Simulation summary

PBE+D3(BJ) run on tetragonal ordered Ga0.5Al0.5N(110) surface in P4/mmm, tetragonal, slab thickness = 12.4 Å finished: ionization energy = 4.31 eV
HSE06 run on wurtzite InN(11-20) surface in P63mc, hexagonal, slab thickness = 8.8 Å finished: ionization energy = 5.90 eV
HSE06 run on orthorhombic BiF3(100) surface, slab thickness = 9.8 Å finished: ionization energy = 8.76 eV
PBE run on tetragonal Al3NAs2(100) surface in I-4m2, tetragonal, slab thickness = 9.4 Å finished: ionization energy = 4.68 eV
PBEsol run on 2H-Ge(10-10) surface, film thickness: 10.4 Å, termination: H finished: ionization energy = 4.27 eV
LDA run on In2TeSe in Cm, sheet, 1 layer (remark: doubtful) finished: ionization energy = 5.54 eV
PBE run on CuPt-ordered InP0.5As0.5(11-20) surface in R3m, rhombohedral, slab thickness = 8.5 Å finished: ionization energy = 5.05 eV
PBEsol run on hexagonal AcN(10-10) surface in P63mc, hexagonal, slab thickness = 7.3 Å finished: ionization energy = 2.07 eV
PBE run on orthorhombic ordered Sc0.6Al0.4N(001) surface in Immm, orthorhombic, slab thickness = 22.8 Å finished: ionization energy = 3.10 eV
r2SCAN run on orthorhombic AgCuS(100) surface in Cmcm, orthorhombic, slab thickness = 7.8 Å finished: ionization energy = 5.66 eV
PBEsol run on zinc blende InSb(110) surface in F-43m, cubic, slab thickness = 9.2 Å finished: ionization energy = 4.58 eV; vs lab value: ionisation energy 4.77 eV (single crystal, (110) face, 300 K, p-type, 5e14 cm-3, photoelectric emission)
PBEsol run on chalcopyrite CuAlS2(110) surface, slab thickness = 3.8 Å finished: ionization energy = 5.96 eV
r2SCAN run on alpha-GeSe, nanosheet, 1-layer slab finished: ionization energy = 4.61 eV; vs lab value: GeSe (orthorhombic (GeS-type, Pnma)): ionisation energy 5.47 eV (photoemission)
LDA run on HfSe2 in P63/mmc, sheet, 3 layers finished: ionization energy = 6.09 eV
PBE+D3(BJ) run on hexagonal ordered CaCl1.5Br0.5(11-20) surface in P-6m2, hexagonal, slab thickness = 7.1 Å finished: ionization energy = 6.14 eV
r2SCAN run on 3C-AlN(110) surface, slab thickness = 6.2 Å finished: ionization energy = 5.91 eV; vs lab value: AlN (P63mc): ionisation energy 9.5 eV (air-exposed epitaxial film, unchanged after sputter and anneal, synchrotron ARUPS)
PBE+D3(BJ) run on rhombohedral NiBr2 in R-3m, rhombohedral, nanosheet, N = 2 layers finished: ionization energy = 5.91 eV
LDA run on rhombohedral ordered In0.2Ga0.8P(11-20) surface in R3m, rhombohedral, slab thickness = 3.9 Å finished: ionization energy = 5.58 eV
HSE06 run on HfTiO4 in I-4m2, (100) surface, 3.9 Å film finished: ionization energy = 8.28 eV
vdW-DF-cx run on monoclinic ordered W0.5Mo0.5S2 in C2/m, monoclinic, nanosheet, 1-layer slab finished: ionization energy = 5.78 eV
PBEsol run on Sn3STe2 in P-3m1, (10-10) surface, 7.5 Å film finished: ionization energy = 4.92 eV
HSE06@PBE run on rhombohedral Na2HCl(11-20) surface in R-3m, rhombohedral, slab thickness = 7.4 Å finished: ionization energy = 5.58 eV
PBE+D3 run on wurtzite GaSb in P63mc, (11-20) surface, 6.4 Å film finished: ionization energy = 4.84 eV; vs lab value: GaSb (F-43m): ionisation energy 4.8 eV (photoemission threshold)
rev-vdW-DF2 run on rhombohedral Bi2Te3 in R-3m, rhombohedral, nanosheet, N = 2 layers finished: ionization energy = 5.24 eV; vs lab value: Bi2Te3 (R-3m): ionisation energy 5.3 eV (photoemission threshold)